First-principles data

According to r²SCAN, the (103) surface of AgCdGaTe3 (space group I-42d) has a surface formation energy of 0.3 J m-2.
According to linear response in PBEsol, hexagonal zirconium monophosphide has an electron-phonon coupling constant λ of 0.22.
According to HSE06 with spin-orbit coupling where it matters, at 300 K, GaGeSe (space group R-3m) has a HSE06 electron DOS mass of 0.12 mₑ.
Experiment gives CuLiO (I4/mmm) a formation enthalpy of -391.1 kJ/mol (powder, 298 K, HCl solution calorimetry at room temperature). At the r2SCAN+U+rVV10 level, CuLiO (space group I4/mmm, tetragonal) shows a formation energy from the elements of -1.4 eV/atom.
According to Eliashberg theory (on r2SCAN's linear response, with PBEsol's spin-orbit correction), Hf2N3Sc (space group P-3m1, trigonal) has a Sommerfeld coefficient γ (r2SCAN, SOC-corrected where applicable) of 5.63 mJ/(mol K²), a Tc (anisotropic Eliashberg, r2SCAN, any SOC correction included) of 4.9 K, an electron-phonon coupling constant λ of 0.589, a superconducting critical temperature Tc (isotropic Migdal–Eliashberg, r2SCAN, with any spin–orbit coupling correction) of 4.4 K, a relative spread of the superconducting gap over the Fermi surface (r2SCAN, with any SOC correction) of 55 % and a clean-limit London penetration depth (r2SCAN, with any spin-orbit correction) of 35 nm.
According to r²SCAN, P2Pd2Sr (space group I4/mmm, tetragonal) has an electrical resistivity due to phonon scattering at 300 K in the direction of highest conductivity (r²SCAN plus any spin-orbit coupling correction) of 13.86 micro-ohm cm.
At the r2SCAN with the gap of HSE06, with independent particles level, BaO6 (space group C2/c, monoclinic) shows a 365 nm k value of the film of 0.00 and an optical constant n of the film at a wavelength of 365 nm of 1.28.
According to r2SCAN+rVV10, Bi7NbO21Ti4 (space group C2, monoclinic) has a calculated band gap Eg of 2.9 eV.
According to r2SCAN+rVV10, Ba4OP2 (space group Pbca, orthorhombic) has a ρ of 4.72 g/cc, an energy relative to competing phases of -15 meV atom⁻¹ and a cohesive energy per atom of 4.41 eV/atom.
At the r²SCAN level, AgGaO4Zn2 (space group I-42m, tetragonal) shows a modulus of rigidity of 28 GPa and a tensile modulus of 78 GPa.
At the r2SCAN+U level, BaH2Ni3O10V2 (space group R-3m, rhombohedral) shows a ρ of 4.60 g/cc and an energy relative to competing phases of -14 meV atom⁻¹.
According to r2SCAN+U, Ca4CoO6 (space group R-3c, rhombohedral) has a modulus of rigidity of 70 GPa and a tensile modulus of 176 GPa.